DFT results

1. AgPt2Se3 in P-3m1: HSE06 calculated minimum direct energy gap 0.67 eV
2. KNaBaH4 in I4mm: HSE06 calculated minimum direct energy gap 4.45 eV
3. Sc4N2S3 in C2/m: HSE06 calculated minimum direct energy gap 2.40 eV
4. Ra2BaI3F3 in Pmmn: HSE06 calculated minimum direct energy gap 5.19 eV
5. tetragonal Cs2AgBiBr6: HSE06 calculated minimum direct energy gap 3.24 eV [lab value: Cs2AgBiBr6 (Fm-3m): smallest direct gap = 2.5 eV (film, optical absorption)]
6. KMgBO3 in P213: HSE06 calculated minimum direct energy gap 6.37 eV
7. K3AuGe4 in Pmmn: HSE06 calculated minimum direct energy gap 1.32 eV
8. chalcopyrite CuInS2: HSE06 calculated minimum direct energy gap 1.22 eV [lab value: band gap = 1.5 eV (optical absorption and thermoreflectance)]